First-principles data

orthorhombic Fe₂Co in Fmmm (-3% (001) biaxial strain) was studied in MEAM (force field), where its volume equals 11.1 Å³ per atom.
A nanosheet of WSe₂ (tungsten diselenide) was studied in HSE06@PBE, where its electron affinity equals 3.19 eV.
CaSO4 in F-43m was studied in PBE, where its lowest optical-branch frequency at the BZ center (negative for an imaginary mode) equals -34.24 cm^-1, its ⟨ε_∞⟩ equals 1.834, its long-wavelength index of refraction (isotropic average) equals 1.354 and its refractive index difference n_e − n_o equals 0.000. In experiments on CaSO4 (anhydrite, Cmcm), the electronic permittivity is 2.5 (polycrystal, at optical frequencies), the refractive index is 1.575 and the size of the birefringence is 0.043 (single crystal, at 589 nm).
Within PBE, hexagonal ordered Cd₀.₅Zn₀.₅S in P6₃mc is found to have a volume of 23.1 Å³ per atom.
Within GW (G0W0 from PBE), rutile titanium dioxide in P4₂/mnm is found to have a computed direct gap E_g,dir of 3.242 eV. In the lab, it shows a smallest direct gap of 3.2 eV (rutile).
CaCr3Mn4O12 in Im-3 was studied in r²SCAN, where its largest atomic spin magnetic moment equals 3.550 Bohr magnetons.
Within AM05+U, rhombohedral FeCuC₂O₆ in R3̄ is found to have a computed electronic band gap of 0.29 eV.
Within GFN1-xTB (tight binding), SnSi2 in P6/mmm (remark: doubtful: it relaxed to a cell whose proportions differ from the given one's by over 8%) is found to have a volume of 17.1 Å³ per atom.
rhombohedral Fe₃AlO₆ in R3 was studied in PET-OMat-S (machine-learned potential), where its volume equals 10.1 Å³ per atom.
Within vdW-DF-C09, HfTaW4 in F-43m (on the lattice of HfZrW4) is found to have a near-Fermi-level density of states (DOS, window half-width ≈ 0.2 eV) of 0.471 states/eV per atom.
tetragonal ScNaO₂ in I4₁/amd (external pressure of 6 GPa) was studied in PBEsol (remark: without LO-TO splitting), where its highest Γ-point phonon frequency equals 510 cm^-1.
Within PBE+D3(BJ), rhombohedral GeC (germanium carbide) in R3̄m (external pressure of 3 GPa) is found to have a lattice constant a of 3.216 Å, a D_calc of 4.929 g cm⁻³, an average distance from each atom to its closest neighbor of 1.857 Å, a minimum first-shell distance around Ge of 1.857 Å, a maximum first-shell Ge–neighbour separation r_max of 1.857 Å and a volume change of -7.957 %.
B1 silver chloride (+1.6% (111) biaxial strain) was studied in PBEsol (remark: doubtful), where its reciprocal of the direction-averaged inverse hole effective mass equals 0.618 m_e.
trigonal Se (selenium) in P3₁21 was studied in PET-OMat-S+D3(BJ) (machine-learned potential), where its G_Hill equals 14.79 GPa, its VRH Young's modulus equals 37.08 GPa and its relative total energy (P3221 phase taken as zero) equals -0.25 meV atom⁻¹. Experimentally, it has a shear modulus of 6.46 GPa (gray) and a Young's modulus of 24 GPa.
Within TPSS, tetragonal CrVLu₂O₆ in P4/mmm is found to have a net spin moment of 0.47 μ_B/atom.
α-tin in Fd3̄m was studied in r²SCAN, where its volume equals 35.4 Å³ per atom. Experiment gives Sn (Fd-3m) a volume of 34.19 Å³/atom (diffraction).
Within PBE, a nanosheet of H₂ZnO₂ (+1% in-plane biaxial strain) is found to have an ionisation energy of 3.88 eV.
SnSi9 in I-4 was studied in PBE, where its C13 equals 52.60 GPa, its C33 equals 139.2 GPa, its C44 equals 67.81 GPa, its Hill-averaged Poisson ratio equals 0.218, its empirical-model Hv equals 8.523 GPa and its polycrystalline longitudinal elastic wave velocity v_l equals 7.414 km/s.
Within r²SCAN, ReO3-type tungsten trioxide (remark: doubtful: it includes the strain energy of another functional's geometry) is found to have a relative total energy (P4/nmm phase taken as zero) of 33.62 meV atom⁻¹.
Within PET-OMat-S (machine-learned potential), lonsdaleite (carbon) in P6₃/mmc is found to have a G_Hill of 518.4 GPa, a VRH Young's modulus of 1107 GPa, a C11 of 1161 GPa, a C12 of 124.9 GPa, a C13 of -3.15 GPa and a C33 of 1278 GPa. Measurements on C (diamond, Fd-3m) find a shear modulus of 532.6 GPa (single crystal, GHz-ultrasonic interferometry) and a Young's modulus of 1140 GPa.
orthorhombic BiSn in Cmce (uniaxially strained by -2.25% along [010]) was studied in PBE, where its volume equals 30.1 Å³ per atom.
Cd2SeTe in P3m1 (+0.8% biaxial strain in the (0001) plane) was studied in PET-OMAD-S+D3(BJ) (machine-learned potential), where its volume equals 30.3 Å³ per atom.
Within PBEsol, tetragonal YGa₂InN₄ in P4̄2m is found to have a bulk elastic modulus of 147 GPa.
Within r²SCAN, SnGe2Te3 in P4/mmm (at 4 GPa) is found to have a volume change of -6.792 %.
TaSi in Cmmm was studied in LDA, where its volume equals 15.1 Å³ per atom.
Within LDA, orthorhombic Ge₂Si in Imm2 (external pressure of 4 GPa) is found to have a computed direct gap E_g,dir of 0.977 eV.
Within PBEsol, cubic ordered Si₀.₅Sn₀.₅ in Pm3̄m (remark: doubtful: it includes the strain energy of another functional's geometry) is found to have a heat of formation of 0.38 eV/atom.
tetragonal RbCsSCl₆ in P4₂/mmc was studied in PET-MAD-S 1.6 (machine-learned potential), where its heat of formation equals -1.24 eV/atom.
Within PBE, L12 Au₃Ni in Pm3̄m (uniaxially strained by +3% along [110], zero transverse strain) (remark: doubtful) is found to have a near-Fermi-level density of states (DOS, window half-width ≈ 0.2 eV) of 0.657 states/eV per atom and an average electron speed at the Fermi level of 4.697 10⁵ m/s.
orthorhombic Ru₂CaBaO₆ in Imm2 was studied in AM05, where its net spin moment equals 0.31 μ_B/atom.
MgZn3Sn2Si2N8 in C2 (+2.4% uniaxial strain along [100]) was studied in HSE06@PBE, where its computed electronic band gap equals 2.60 eV.
monoclinic PtTi₃Si₄ in Pm was studied in LDA, where its near-Fermi-level density of states (DOS, window half-width ≈ 0.2 eV) equals 0.642 states/eV per atom.